{"compound": "Sn2HfTe4Se2", "system": "sheet, on the lattice of Sn2GeTe4Se2", "method": "r2SCAN meta-GGA", "average nearest-neighbor distance [Å]": 2.786, "geometric thickness (center to center of the outermost atoms) [Å]": 3.714, "average distance from the Hf site to its 6 nearest neighbors [Å]": 2.808}
{"compound": "Fe7Co4Ni3", "space_group": "P4/mmm", "system": "+2% uniaxial strain along [001]", "method": "DFT (PBE)", "magnetic moment [Bohr magnetons per atom]": 1.97}
{"compound": "cubic Sr4Bi3", "space_group": "I-43d", "system": "-1.2% uniaxial strain along [111]", "observed": "unstrained Sr4Bi3 (I-43d): volume = 36.81 Å³/atom (diffraction)", "method": "DFT (PBEsol)", "volume [Å3/atom]": 36.0}
{"compound": "rhombohedral ZnHfO3", "space_group": "R3c", "system": "+2% biaxial strain in the (11-20) plane, other dimensions held", "method": "DFT (PBE)", "remark": "doubtful: a control may not isolate what it is meant to, or may not be quite as described", "orientationally averaged effective hole mass (harmonic average) [mₑ]": 1.524, "strain energy per atom [meV atom⁻¹]": 7.676, "average in-plane stress (tensile positive) [GPa]": 4.860}
{"compound": "hexagonal FeNi9", "space_group": "P-6m2", "method": "PET-OMat-S (machine-learned potential)", "lowest Γ-point phonon frequency excluding acoustic modes (imaginary reported as negative) [1/cm]": 41.11}
{"compound": "monoclinic ordered Hf0.5Zr0.5O2", "space_group": "Pc", "system": "at 5 GPa", "method": "DFT (PBEsol)", "electron band mass [mₑ]": 1.33}
{"compound": "tetragonal ordered PbS0.5Se0.5", "space_group": "P4/mmm", "system": "+3% uniaxial strain along [001], other dimensions held", "method": "BLYP", "remark": "without LO-TO splitting", "highest optical phonon frequency at Γ [1/cm]": 81}
{"compound": "tetragonal Sr3ZrHf2O9", "space_group": "P4/mmm", "system": "-3% biaxial strain in the (001) plane", "method": "DFT (PBEsol)", "volume [Å3/atom]": 13.3}
{"compound": "tetragonal ordered Mg0.25Zn0.75O", "space_group": "I-42m", "method": "AM05", "volume [Å3/atom]": 11.9}
{"compound": "SbTe", "space_group": "Fm-3m", "system": "started as R-3m", "method": "PBE+D3(BJ)", "relative energy E_rel (reference: P-3m1 structure) [meV atom⁻¹]": 105.3}
{"compound": "delafossite copper tantalum nitride", "space_group": "R-3m", "observed": "optical gap = 1.5 eV (powder, diffuse reflectance)", "method": "GLLB-SC", "theoretical bandgap [eV]": 1.77}
{"compound": "tetragonal ordered Mo0.5W0.5O3", "space_group": "P4mm", "system": "+3% uniaxial strain along [100]", "method": "PET-MAD-S 1.6 (machine-learned potential)", "volume [Å3/atom]": 14.2}
{"compound": "tetragonal LiBGeO4", "space_group": "I-4", "system": "+2.4% biaxial strain in the (001) plane, other dimensions held", "method": "DFT (PBE)", "theoretical bandgap [eV]": 4.60}
{"compound": "monoclinic ordered In0.5Al0.5GaO3", "space_group": "Cm", "method": "SevenNet-l3i5 (machine-learned potential)", "volume [Å3/atom]": 11.8}
{"compound": "CsCuSnN2", "space_group": "P-4m2", "method": "PBE+D3", "remark": "doubtful", "near-Fermi-level density of states (DOS, window half-width ≈ 0.2 eV) [states/eV per atom]": 0.235}
{"compound": "HfPt2Se6", "space_group": "P-3m1", "system": "+0.5% uniaxial strain along [1-100]", "method": "PBE+D3(BJ)", "theoretical bandgap [eV]": 0.00}
{"compound": "trigonal InAl3N3As", "space_group": "P3m1", "method": "DFT (PBEsol)", "near-Fermi-level density of states (DOS, window half-width ≈ 0.2 eV) [states/eV per atom]": 0.115}
{"compound": "Sr2TeSeO6", "space_group": "Pm", "method": "r2SCAN meta-GGA", "remark": "doubtful: it includes the strain energy of another functional's geometry", "ΔH_f [eV atom⁻¹]": -2.10}
{"compound": "trigonal Ba3SeTe2", "space_group": "P3m1", "system": "P3m1 order with 31% unlike pairs", "method": "GLLB-SC", "electron band mass [mₑ]": 0.54}
{"compound": "SnSi3Ge4", "space_group": "P-43m", "system": "+2% biaxial strain in the (001) plane, other dimensions held", "method": "DFT (PBE)", "lowest Γ-point phonon frequency excluding acoustic modes (imaginary reported as negative) [1/cm]": 75.91}
{"compound": "NaCl-type sodium bromide", "system": "-3.6% biaxial strain in the (001) plane, other dimensions held", "method": "LAK", "orientationally averaged effective hole mass (harmonic average) [mₑ]": 0.950, "strain energy per atom [meV atom⁻¹]": 21.83, "average in-plane stress (tensile positive) [GPa]": -3.996}
{"compound": "wurtzite GaAs", "space_group": "P63mc", "method": "r2SCAN meta-GGA", "lowest Γ-point phonon frequency excluding acoustic modes (imaginary reported as negative) [1/cm]": 60.25}
{"compound": "orthorhombic BaFe2S3", "space_group": "Cmcm", "system": "+3% shear strain between [100] and [001]", "method": "AM05", "near-Fermi-level density of states (DOS, window half-width ≈ 0.4 eV) [states/eV per atom]": 0.627}
{"compound": "tetragonal CoGa2", "space_group": "P4/mmm", "system": "on the lattice of AgGa2", "method": "DFT (PBE)", "lowest Γ-point phonon frequency excluding acoustic modes (imaginary reported as negative) [1/cm]": 85.37}